Crystal & Space group & System & Theory & Remark & ΔHf [eV atom⁻¹] & observed \\
\hline
ZrSiC2 & No. 160 & - & PET-OMat-S (machine-learned potential) & - & 0.03 & - \\
gallium aluminum indium antimonide Ga3AlIn2Sb6 & No. 8 & - & r²SCAN+rVV10 & doubtful: it includes the strain energy of another functional's geometry & 0.03 & - \\
ScInSiGeO7 & No. 1 & - & LDA & - & -2.69 & - \\
Sn2FeTaO6 & Fm-3m & - & PBE & not the ground state; doubtful: it includes the strain energy of another functional's geometry & -1.59 & - \\
MoP & P-6m2 & - & PET-OMAD-S (machine-learned potential) & - & -0.76 & - \\
Cd3SSe2 & Cmc21 & - & r²SCAN & - & -0.76 & - \\
rock-salt HfC & Fm-3m & - & vdW-DF2 & doubtful: it includes the strain energy of another functional's geometry & -1.02 & formation enthalpy -209.6 kJ/mol \\
InAl2As2Sb & No. 156 & - & PBEsol & - & -0.21 & - \\
intermetallic PtCu3 & No. 221 & - & PET-OMAD-S (machine-learned potential) & - & -0.13 & formation enthalpy -43.19 kJ/mol, or -0.1119 eV/atom (powder, direct synthesis calorimetry) \\
intermetallic Li2Pt & No. 191 & - & r²SCAN & doubtful: it includes the strain energy of another functional's geometry & -0.54 & - \\
thallium cadmium tin telluride Tl2CdSnTe4 & No. 121 & - & PBE & - & -0.31 & - \\
lithium bismuth niobium oxide Li2BiNbO6 & No. 148 & - & PBE & doubtful: it includes the strain energy of another functional's geometry & -1.85 & - \\
BiSb3SeSTe4 & No. 8 & - & LDA & doubtful: it includes the strain energy of another functional's geometry & -0.21 & - \\
Pt2GeSi & No. 26 & - & AM05 & doubtful: it includes the strain energy of another functional's geometry & -0.61 & - \\
Sc2Ga4YAlN8 & No. 119 & - & PET-MAD-S 1.6 (machine-learned potential) & - & -1.09 & - \\
VSnS3Se & P21/m & - & r²SCAN & doubtful: it includes the strain energy of another functional's geometry & -0.62 & - \\
barium zirconium titanium oxide Ba2ZrTiO6 & No. 99 & - & revPBE & doubtful: it includes the strain energy of another functional's geometry & -3.01 & - \\
intermetallic Cu2Ag3Al & No. 10 & - & r²SCAN & doubtful: it includes the strain energy of another functional's geometry & 0.05 & - \\
SrZrO3 (strontium zirconium trioxide) & No. 74 & - & MS2 & doubtful: it includes the strain energy of another functional's geometry & -3.49 & SrZrO3 (Pnma): formation enthalpy -1767.3 kJ/mol (298 K) \\
CuAu-type NaBi & - & - & PBEsol & - & -0.31 & formation enthalpy -15.6 kcal/mol (298 K) \\
gallium scandium aluminum oxide GaScAl2O6 & No. 146 & - & PBEsol & doubtful: it includes the strain energy of another functional's geometry & -2.87 & - \\
tungsten molybdenum oxide WMoO6 & No. 6 & sheet, number of layers: 1 & vdW-DF & - & -2.13 & - \\
Li4Ta3NbO12 & R3 & - & PBEsol & - & -2.76 & - \\
VS (vanadium(II) sulfide) & No. 62 & - & PET-OMat-S (machine-learned potential) & - & -0.90 & VS (phase not stated): formation enthalpy -45 kcal/mol (298 K) \\
BiSbTe3 & No. 11 & - & PBE+D3(BJ) & - & -0.18 & - \\
zinc-blende ZnS & No. 216 & - & PET-OMAD-S+D3(BJ) (machine-learned potential) & - & -0.87 & formation enthalpy -206 kJ/mol, or -1.068 eV/atom (sphalerite, 298 K) \\
rock-salt TiN & Fm-3m & - & PBE & - & -1.74 & formation enthalpy -336.6 kJ/mol (face-centred cubic, 298 K) \\
AlGaTeSe & P3m1 & - & LDA & - & -0.45 & - \\
W2GeSi3 & No. 39 & - & vdW-DF-cx & doubtful: it includes the strain energy of another functional's geometry & -0.26 & - \\
zirconium cobalt nickel silicide Zr2CoNi3Si4 & No. 21 & - & SevenNet-l3i5 (machine-learned potential) & - & -0.83 & - \\
AlH3 (aluminum trihydride) & No. 58 & - & SevenNet-0+D3(BJ) (machine-learned potential) & - & -0.06 & formation enthalpy -7.1 kJ/mol (powder, DSC) \\
antiperovskite Ca3PbO & Pm-3m & - & PBE & - & -1.56 & - \\